When GeSiCSn in Cc (at 5 GPa) is calculated with hybrid DFT (HSE06), the V/N is 17.0 Å^3/atom.
When Mo2TiSi3 in Amm2 (+0.75% uniaxial strain along [010]) is calculated with MACE-MPA-0 (machine-learned potential) (remark: without LO-TO splitting), the highest Γ-point phonon frequency is 359 cm^-1.
We ran DFT (r2SCAN) on CsAsS2 in R-3m, no. 166 and found that its CBM effective mass is 0.23 m_e.
When L12 Ni3Ge (-1.5% (111) biaxial strain) is calculated with DFT (r2SCAN), the Fermi velocity averaged over the Fermi surface is 1.555 10⁵ m/s, the ΔE vs. the undeformed cell is 6.805 meV atom⁻¹ and the mean in-plane stress (negative in compression) is -6.814 GPa.
When ordered Hf0.25Zr0.75O2 in P1, no. 1 is calculated with DFT (PBEsol) (remark: doubtful), the harmonic mean of the directional hole effective masses is 2.763 m_e.
We ran r2SCAN+rVV10 on NiZrO3 in R-3 (+1.5% biaxial strain in the (10-10) plane, other dimensions held) and found that its net spin moment is 0.40 μB per atom.
We ran WC on LaAgMg3In2 in P-4m2, no. 115 and found that its E_form is -0.25 eV per atom.
When AgCuZnGeTe4 in I-4, no. 82 is calculated with PET-MAD-S 1.6 (machine-learned potential) (remark: without LO-TO splitting), the highest Γ-point phonon frequency is 215 cm^-1.
Experimentally, unstrained Al4SiC4 (hexagonal wurtzite-type Al4SiC4, P63mc) has a band gap of 2.5 eV (phase modulated spectroscopic ellipsometry). When Al4SiC4 in P63mc, no. 186 (-1.5% (0001) biaxial strain) is calculated with GLLB-SC, the calculated bandgap energy is 2.31 eV.
We ran PBE0 on Al4AsSb3 in P3m1 (-1.5% uniaxial strain along [0001]) and found that its calculated bandgap energy is 1.53 eV.
When NiAuPb2 in P-3m1, no. 164 is calculated with hybrid DFT (HSE06), the bulk modulus K is 75 GPa.
When Cd4BeSe2Te3 in Imm2, no. 44 is calculated with DFT (PBEsol), the calculated minimum direct band gap is 0.654 eV.
We ran vdW-DF-cx on TiRh2Al3 in P4/mmm, no. 123 and found that its V/N is 14.2 Å^3/atom.
When AgZn2GaSe4 in I-42m, no. 121 (+1.2% [110] uniaxial strain) is calculated with DFT (PBEsol), the ΔE vs. the undeformed cell is 0.694 meV atom⁻¹ and the applied uniaxial stress (σ > 0 for tension) is 0.795 GPa.
When ordered In0.75Al0.25P0.5As0.5 in Amm2, no. 38 (+1% [001] uniaxial strain) is calculated with DFT (PBEsol), the V/N is 25.4 Å^3/atom.
When Al8As7N in F-43m, no. 216 is calculated with PET-OMat-S (machine-learned potential), the E_form is -0.46 eV per atom.
We ran optB88-vdW on NbMo2Se2Te4 in P3m1, no. 156 (-3% (0001) biaxial strain) and found that its density of states within about 0.2 eV of the Fermi energy is 0.442 states/eV per atom.
We ran BEEF-vdW on NbWSiC3 in P3m1, no. 156 and found that its density of states within about 0.2 eV of the Fermi energy is 0.448 states/eV per atom.
When HfTiSe2Te2 in P-3m1 is calculated with HSE06+D3(BJ), the density of states within about 0.2 eV of the Fermi energy is 0.288 states/eV per atom.
We ran DFT (PBEsol) on Nb2VZn in P4/mmm and found that its frequency of the lowest Γ-point optical mode (negative values denote imaginary frequencies) is 134.4 cm^-1.
When TaNbAgNi in P4mm, no. 99 is calculated with AM05, the density of states within about 0.2 eV of the Fermi energy is 0.831 states/eV per atom and the Fermi velocity averaged over the Fermi surface is 2.581 10⁵ m/s.
When zincblende Si0.5Ge0.5 (+2.25% [110] uniaxial strain, lateral dimensions fixed) is calculated with hybrid DFT (HSE06), the frequency of the lowest Γ-point optical mode (negative values denote imaginary frequencies) is 408.8 cm^-1.
When Sc2IrCu in Fm-3m, no. 225 (+2.4% (110) biaxial strain, out-of-plane dimension fixed) is calculated with DFT (r2SCAN), the density of states within about 0.2 eV of the Fermi energy is 0.584 states/eV per atom, the Fermi velocity averaged over the Fermi surface is 4.975 10⁵ m/s, the ΔE vs. the undeformed cell is 17.10 meV atom⁻¹ and the mean in-plane stress (negative in compression) is 6.447 GPa.
We ran PET-OMat-S (machine-learned potential) on ordered AlSb0.5As0.5 in P-4m2, no. 115 (3/3 superlattice) and found that its V/N is 26.7 Å^3/atom.